First-principles data

SrNiLiGa in R3m, No. 160 | PBEsol (remark: without LO-TO splitting) | highest Γ-point phonon frequency 410 1/cm
GaVO4 in I-4, No. 82, at 2 GPa | GAM (remark: without LO-TO splitting) | highest Γ-point phonon frequency 889 1/cm
BiSbSeTe2 in P2/m, No. 10 | r2SCAN+D3(BJ) | average volume per atom 32 Å3/atom
LaZnAsO in R-3m, No. 166 | PBEsol | average volume per atom 19 Å3/atom
SrZn2O3 in Immm, No. 71, -1.5% biaxial strain in the (001) plane | r2SCAN | average volume per atom 12 Å3/atom
BaSe3 in P-421m, No. 113, at 1.5 GPa | r2SCAN | average volume per atom 28 Å3/atom; vs observed: BaSe3 (P-421m) at ambient pressure: volume = 28.15 Å³/atom (diffraction)
HfZrIn in P4/nmm, No. 129 | rMS-RPBEl | heat of formation -0.2 eV per atom
BaAu2O4 in I41/a | HSE06 | calculated direct band gap 3.191 eV
GaAl2P3 in I-4m2, No. 119, at 0.5 GPa | r2SCAN | calculated direct band gap 2.172 eV
CaAl2C2 in P-3m1, No. 164, -3.6% biaxial strain in the (0001) plane, other dimensions held | mBEEF | total energy per atom referenced to zero strain 44.62 meV atom⁻¹ | mean in-plane stress σ_∥ (positive = tensile) -16.36 GPa
SrCo2Al3 in P6/mmm, No. 191 | AM05 | average volume per atom 17 Å3/atom
Fe2Ni2Ga in R-3m, No. 166 | HSE12s | electronic density of states near the Fermi level (within about 0.2 eV) 0.381 states/eV per atom | spin polarisation in the vicinity of the Fermi level -50.12 % | max. atomic spin moment m_s 3.396 μB
Sc2Se3 in R-3c, No. 167 | r2SCAN | average volume per atom 24 Å3/atom
Na2SnTeO6 in R3, No. 146, +2% uniaxial strain along [0001] | PBEsol | total energy per atom referenced to zero strain 1.256 meV atom⁻¹ | uniaxial stress (+ tensile, − compressive) 1.502 GPa
Sr3AsCl3 in Pm-3m, No. 221 | PET-OMAD-S (machine-learned potential) | heat of formation -2.1 eV per atom
In4NP2As in Pmm2, No. 25 | r2SCAN+rVV10+SOC | average volume per atom 23 Å3/atom
Y2ZnAlC in P4/mmm | HSE06 | bulk elastic modulus 93 GPa
YNbO4 in P2/c, -1.2% uniaxial strain along [100] | HISS | calculated E_g 5.9 eV; vs observed: unstrained YNbO4 (C2/c): band gap = 4.1 eV
Hf2ZrMoSi2 in Fmm2, No. 42 | HSE06 | calculated E_g 0.0 eV
Ti2CoAl3 in P4/mmm | r2SCAN | heat of formation -0.5 eV per atom
CoNi3Si8 in Pm-3m, No. 221 | BEEF-vdW | average volume per atom 13 Å3/atom
YCuOSe in P4/nmm, No. 129, at 7.5 GPa | PBEsol | average volume per atom 15 Å3/atom
In2SbGaAlAs5 in Cm, +1.5% uniaxial strain along [001] | PBEsol | calculated E_g 0.2 eV
Mo2C in P-3m1 | SG4 | electronic density of states near the Fermi level (within about 0.2 eV) 0.473 states/eV per atom | mean Fermi velocity ⟨v_F⟩ 6.392 10⁵ m/s | ħω_p (directional average) 6.580 eV | intraband plasma energy for polarisation parallel to the basal plane 6.045 eV | Drude plasma energy ħω_p along the c axis 7.536 eV | direction-averaged ρλ 7.741 10⁻¹⁶ Ω m²